DFT results

optB88-vdW predicts that ordered GeS$_{0.5}$Se$_{0.5}$ (space group R$\bar{3}$m) (remark: doubtful: so small a gap may close between the k-points) has a calculated band gap of 0.08 eV. When GeS0.5Se0.5 (alloy, Pnma) is measured, the band gap is 1.28 eV (optical absorption).
GGA-PBE predicts that Al2 Ru1 (space group I4/mmm) (at 10 gigapascals) has a mean atomic volume of 13.3 Å³/atom.
GGA-PBEsol predicts that iron(II) carbonate (space group R$\bar{3}$c) (at 5 gigapascals) has an a of 4.648 angstrom, a length of lattice vector c of 14.50 angstrom, a ρ$_{calc}$ of 4.254 g/cm3, a ⟨d$_{NN}$⟩ of 1.450 angstrom and an average Fe-site bond length (6 nearest neighbors) of 2.080 angstrom. Experimentally, FeCO3 (siderite, R-3c) at ambient pressure has a density of 3.96 g/cm³ (pure FeCO3). Experimentally, FeCO3 (siderite, calcite type, R-3c) at ambient pressure has a = 4.689, c = 15.373 Å.
WC predicts that ordered TlGaSe$_{0.5}$Te$_{1.5}$ (space group Cmcm) (remark: doubtful: it includes the strain energy of another functional's geometry) has a ΔE vs. Fmm2 order of -1.459 meV per atom.